B1 lead selenide; r2SCAN+rVV10; calculated bandgap energy: 0.6 eV [measured: band gap 0.27 eV (powder, diffuse reflectance)]
CuMg$_{2}$ (Fddd, no. 70), (001) face, sites: 1; RPA, on RPBE's structures; hydrogen adsorption energy in the random phase approximation: -0.29 eV; adsorption energy of CO in the random phase approximation: -0.37 eV; E$_{ads}$(H) − E$_{ads}$(CO) (RPA): 0.08 eV
AlLa$_{3}$Se$_{6}$ (Cmc2$_{1}$, no. 36); derived from HSE06, and from the study of doping limits (r2SCAN, against HSE06's band edges); energy difference between the n-type and p-type doping limits: 2.38 eV
PS$_{2}$Sc$_{3}$ (Immm, no. 71), (010) face; r2SCAN meta-GGA; adsorption energy of intact NH$_{3}$ (r²SCAN): -0.93 eV
Cu$_{2}$Ge$_{3}$O$_{8}$ (C2/m, no. 12); r2SCAN meta-GGA; highest magnetic moment on any atom: 0.69 μB; net magnetization: 0.00 T; ferromagnetic stabilization energy relative to the lowest competing magnetic order: -5 meV per magnetic atom
S$_{16}$VW$_{7}$ (P$\bar{6}$m2, no. 187); HSE06+D3; highest magnetic moment on any atom: 0.32 μB; net magnetization: 0.01 T
ScZr2In (P4/mmm); r2SCAN meta-GGA; γ (most stable face and termination): 1.13 J/m2; work function of the most stable termination of the lowest-energy surface: 3.43 eV
Li$_{2}$CN$_{2}$ (lithium cyanamide) (I4/mmm, no. 139); r2SCAN+rVV10; net magnetization: 0.0 μB/atom
TiVCu (P4/nmm); r2SCAN meta-GGA; bulk modulus B: 128 GPa
pyrochlore Lu$_{2}$O$_{7}$V$_{2}$ (Fd$\bar{3}$m, no. 227), (111) face; r2SCAN+U (remark: may be polar); surface energy γ: 1.1 J/m2
Cd$_{2}$HgTe$_{3}$ (Cc, no. 9), (010) face; r2SCAN+rVV10; semilocal EA: 4.80 eV; semilocal IP: 5.40 eV
AsTe$_{3}$Zr$_{3}$ (Cm, no. 8); r2SCAN+rVV10; shear modulus μ: 41 GPa; Young's modulus: 104 GPa
InN$_{2}$Y$_{3}$ (P6$_{3}$/mmc, no. 194), (10$\bar{1}$2) face; r2SCAN+rVV10; surface energy γ: 1.4 J/m2
stannite Ag$_{2}$CdGeSe$_{4}$; HSE06+D3; net magnetization: 0.0 μB/atom
wurtzite magnesium sulfide, (10$\bar{1}$0) face; r2SCAN meta-GGA; surface energy γ: 0.6 J/m2
PbSn (F$\bar{4}$3m, no. 216), (331) face; r2SCAN+rVV10; surface energy γ: 0.6 J/m2
HfMo$_{16}$O$_{64}$Zr$_{7}$ (C2/m, no. 12); HSE06 hybrid DFT; calculated band gap with SOC: 4.52 eV
O$_{3}$RhSr$_{2}$ (Immm, no. 71); r2SCAN meta-GGA; mass per unit volume: 6.02 g/cm^3; decomposition energy (negative if stable): 14 meV per atom; E$_{coh}$ per atom: 5.20 eV per atom
ZrNb2Al4 (I4/mmm); r2SCAN meta-GGA; mass per unit volume: 5.20 g/cm^3; decomposition energy (negative if stable): 22 meV per atom; E$_{coh}$ per atom: 5.17 eV per atom; D(E$_{F}$): 0.20 per eV per atom
BiRuSb$_{14}$Te$_{24}$ (Cm, no. 8); r2SCAN+rVV10; cell volume per atom: 32 Å³/atom
CuZn2GaS4 (I-4), (110) surface; r2SCAN meta-GGA (remark: may be polar); surface energy γ: 0.7 J/m2
Sr24ZrGe7O40 (Imm2); r2SCANh; net magnetization: 0.0 μB/atom
Cd$_{2}$P$_{2}$Se$_{6}$ (cadmium phosphorus triselenide) (R$\bar{3}$, no. 148); r2SCAN+rVV10; formation energy: -0.4 eV per atom
CsSc$_{3}$Te$_{4}$ (P6$_{3}$/mmc, no. 194); r2SCAN meta-GGA; shear modulus μ: 23 GPa; Young's modulus: 59 GPa
CdSb2S4 (C2/m); r2SCAN+rVV10; mass per unit volume: 4.68 g/cm^3; decomposition energy (negative if stable): 12 meV per atom; E$_{coh}$ per atom: 3.19 eV per atom
Ta2Fe3Ga (P63/mmc); r2SCAN meta-GGA; cell volume per atom: 14 Å³/atom
BaAg2Hg2O4 (P4/nbm); r2SCAN meta-GGA; net magnetization: 0.0 μB/atom
Hf$_{3}$K$_{2}$Se$_{6}$ (C2/m, no. 12), (131) face; r2SCAN meta-GGA; workfunction: 3.1 eV
Heusler AuCuZn$_{2}$; r2SCAN meta-GGA; mass per unit volume: 11.49 g/cm^3; decomposition energy (negative if stable): 15 meV per atom; E$_{coh}$ per atom: 2.72 eV per atom; D(E$_{F}$): 0.23 per eV per atom
Ag$_{2}$GeTe$_{4}$Zn (I$\bar{4}$, no. 82); r2SCAN+rVV10; formation energy: -0.2 eV per atom
Co$_{16}$Ge$_{7}$Hf$_{6}$ (Fm$\bar{3}$m, no. 225); r2SCAN meta-GGA; highest magnetic moment on any atom: 1.26 μB; net magnetization: 0.00 T; modulus of the electron spin polarization P(E$_{F}$): 0.00 %; ferromagnetic stabilization energy relative to the lowest competing magnetic order: -37 meV per magnetic atom
NaZnPO$_{4}$ (sodium zinc phosphate) (P2$_{1}$/c, no. 14); r2SCAN+rVV10; net magnetization: 0.0 μB/atom